First-principles data

Zr$_{3}$P$_{2}$S$_{3}$ [No. 189], under uniaxial strain of -1.5% in the [0001] direction, other dimensions fixed; PBEsol; density of electronic states g(E) within roughly 0.2 eV on either side of the Fermi level 0.190 states/eV per atom; E$_{strained}$ − E$_{unstrained}$ 2.292 meV per atom; stress along the uniaxial loading direction (positive for tension) -2.262 GPa
Fe$_{3}$NiO$_{4}$ [No. 47], under biaxial strain of +2% in the (001) plane; LDA (remark: doubtful); density of electronic states g(E) within roughly 0.2 eV on either side of the Fermi level 0.833 states/eV per atom; degree of spin polarisation around E$_{F}$ -61.50 %
Zr2Ir3Pt3B2 [P4mm]; PBE; density of electronic states g(E) within roughly 0.2 eV on either side of the Fermi level 0.407 states/eV per atom
MoH [P42/mmc], on the lattice of TiH; PBE; density of electronic states g(E) within roughly 0.2 eV on either side of the Fermi level 0.665 states/eV per atom; average electron speed at the Fermi level 4.334 10⁵ m/s
MoReSe$_{4}$ [No. 187], under 2 GPa pressure; PBE; density of electronic states g(E) within roughly 0.2 eV on either side of the Fermi level 0.501 states/eV per atom
Ti$_{2}$CNb [No. 166], under 2 GPa pressure; LDA (VWN); density of electronic states g(E) within roughly 0.2 eV on either side of the Fermi level 1.044 states/eV per atom; average electron speed at the Fermi level 2.735 10⁵ m/s
MoN (molybdenum mononitride) [No. 194], under biaxial strain of +0.8% in the (10$\bar{1}$0) plane; PBE; density of electronic states g(E) within roughly 0.2 eV on either side of the Fermi level 0.407 states/eV per atom; E$_{strained}$ − E$_{unstrained}$ 2.959 meV per atom; average in-plane normal stress (+ tensile, − compressive) 5.769 GPa
Nb$_{4}$AsP$_{3}$ [No. 5]; MS2 (remark: doubtful); density of electronic states g(E) within roughly 0.2 eV on either side of the Fermi level 0.111 states/eV per atom
TiTaSiGe [Pmmm], -3% biaxial strain in the (010) plane, other dimensions held; WC; density of electronic states g(E) within roughly 0.2 eV on either side of the Fermi level 0.427 states/eV per atom; E$_{strained}$ − E$_{unstrained}$ 43.12 meV per atom; average in-plane normal stress (+ tensile, − compressive) -16.00 GPa
CoPd [No. 166], under biaxial strain of -1.5% in the (10$\bar{1}$0) plane; PBE; density of electronic states g(E) within roughly 0.2 eV on either side of the Fermi level 1.164 states/eV per atom; average electron speed at the Fermi level 3.355 10⁵ m/s; degree of spin polarisation around E$_{F}$ -76.67 %; largest single-site spin moment (m$_{max}$) 1.921 μ_B; E$_{strained}$ − E$_{unstrained}$ 6.119 meV per atom; average in-plane normal stress (+ tensile, − compressive) -4.988 GPa [observed: unstrained CoPd (alloy, Fm-3m): ordered moment 2 μB (for Co, neutron diffuse scattering)]
ZnZrH$_{6}$ [No. 166], under 20 GPa pressure; rSCAN (remark: doubtful); density of electronic states g(E) within roughly 0.2 eV on either side of the Fermi level 0.030 states/eV per atom
RuB$_{2}$ (ruthenium diboride) [No. 59], -1% [001] uniaxial strain; SCAN; density of electronic states g(E) within roughly 0.2 eV on either side of the Fermi level 0.196 states/eV per atom